DFT results

When tetragonal Sr2NiO3I (space group P4/nmm) is calculated with PET-OMat-S (machine-learned potential), the V/N is 20 Å3/atom. When tetragonal Au2ZnSiS4 (space group I-4) is calculated with PET-MAD-S 1.6 (machine-learned potential), the V/N is 20 Å3/atom. We ran r2SCAN+D3(BJ) on monoclinic VReTe4 (space group Cm) (at 4 GPa) and found that its V/N is 23 Å3/atom. We ran MACE-MPA-0 (machine-learned potential) on tetragonal UPd2Si2 (space group I4/mmm) (+3.6% biaxial strain in the (001) plane) and found that its V/N is 18 Å3/atom. Experiment gives unstrained UPd2Si2 (I4/mmm) a volume of 17.67 Å³/atom (diffraction). We ran PET-OMat-S+D3(BJ) (machine-learned potential) on monoclinic Sb2SSeTe (space group C2/m) (-1% biaxial strain in the (100) plane) and found that its V/N is 27 Å3/atom. We ran rSCAN on monoclinic Ag2In3Sn (space group C2/m) and found that its V/N is 23 Å3/atom. When tetragonal Cu4Si (space group I4/m) is calculated with r2SCAN+D3(BJ)-ATM, the V/N is 11 Å3/atom. We ran DFT (r2SCAN) on monoclinic SrScAuSe3 (space group P2_1/m) and found that its V/N is 24 Å3/atom. We ran DFT (r2SCAN) on MgCdS2 (space group P4/mmm) and found that its V/N is 19 Å3/atom. When trigonal BaMoAsO6 (space group P-31c) is calculated with DFT (r2SCAN), the V/N is 15 Å3/atom. We ran PET-OMAD-S+D3(BJ) (machine-learned potential) on C14H24Si2 (space group C2/m) and found that its V/N is 9 Å3/atom. When C14H24Si2 (C2/m) is measured, the volume is 10.27 Å³/atom (173 K, diffraction). When tetragonal IrMn (space group P4/mmm) (+1% biaxial strain in the (001) plane) is calculated with DFT (r2SCAN), the V/N is 14 Å3/atom. Experimentally, unstrained IrMn (P4/mmm) has a volume of 13.53 Å³/atom (diffraction). When trigonal LiYbAg2Sb2 (space group P-3m1) is calculated with SevenNet-l3i5 (machine-learned potential), the V/N is 23 Å3/atom. When tetragonal ScIrRuB2 (space group I-4m2) is calculated with r2SCAN+rVV10, the V/N is 12 Å3/atom. When rhombohedral Fe6Si (space group R-3m) (at 7.5 GPa) is calculated with MACE-MPA-0 (machine-learned potential), the V/N is 11 Å3/atom. When orthorhombic La8Ga6AlTl (space group Fmm2) is calculated with DFT-PBEsol, the V/N is 27 Å3/atom. When trigonal TiSn3S7Te (space group P3m1) is calculated with r2SCAN+rVV10, the V/N is 23 Å3/atom. When monoclinic Al4InGaP4As2 (space group Cm) is calculated with GFN1-xTB (tight binding), the V/N is 22 Å3/atom. We ran DFT (r2SCAN) on rhombohedral UCdO4 (+1.5% biaxial strain in the (0001) plane) and found that its V/N is 13 Å3/atom. In the lab, unstrained UCdO4 (Cmmm) shows a volume of 14.09 Å³/atom (diffraction). We ran hybrid DFT (HSE06) on tetragonal CdGeN2 (space group I-42d) and found that its V/N is 13 Å3/atom. When tetragonal MnCo2InN (space group P4/mmm) (+1.6% uniaxial strain along [001]) is calculated with DFT-PBEsol, the V/N is 11 Å3/atom. When orthorhombic inverse perovskite Ca3SiO (space group Pnma) (-1.5% uniaxial strain along [100]) is calculated with vdW-DF2, the V/N is 22 Å3/atom. Experimentally, unstrained Ca3SiO (Pnma) has a volume of 20.98 Å³/atom (diffraction). We ran DFT-PBEsol on monoclinic NiPd4Se (space group C2/m) and found that its V/N is 14 Å3/atom. When orthorhombic Ca8Zn6AlCd (space group Cmmm) is calculated with DFT (r2SCAN), the V/N is 25 Å3/atom. We ran vdW-DF2 on 4H-ZnS (space group P63mc) and found that its V/N is 22 Å3/atom. When it is measured, the volume is 19.81 Å³/atom (4-layer polytype, diffraction). When orthorhombic Zr3Co3Zn2Hg (space group Amm2) (Amm2 order with 33% unlike pairs) is calculated with DFT (r2SCAN), the V/N is 16 Å3/atom. We ran SCAN on orthorhombic KNaNb2S6 (space group Pmm2) (remark: doubtful: it relaxed to a cell whose proportions differ from the given one's by over 8%) and found that its V/N is 25 Å3/atom. When triclinic Te2O3F2 (space group P-1) (+3.6% uniaxial strain along [100]) is calculated with r2SCAN+D3(BJ), the V/N is 14 Å3/atom. We ran rev-vdW-DF2 on tetragonal Zn2CrSe4 (space group P-42m) and found that its V/N is 26 Å3/atom. We ran PET-OMat-S+D3(BJ) (machine-learned potential) on ScBi2SeS3Cl (space group Cm) (+1.5% biaxial strain in the (001) plane) (remark: doubtful: it relaxed to a cell whose proportions differ from the given one's by over 8%) and found that its V/N is 24 Å3/atom. We ran DFT-PBEsol on Ni2AgAuSe8 (space group C2/m) and found that its V/N is 19 Å3/atom. When triclinic C4H6N4O3S2 (space group P-1) (-0.5% biaxial strain in the (100) plane) is calculated with rVV10, the V/N is 11 Å3/atom. Measurements on unstrained C4H6N4O3S2 (P-1) find a volume of 10.81 Å³/atom (100 K, diffraction).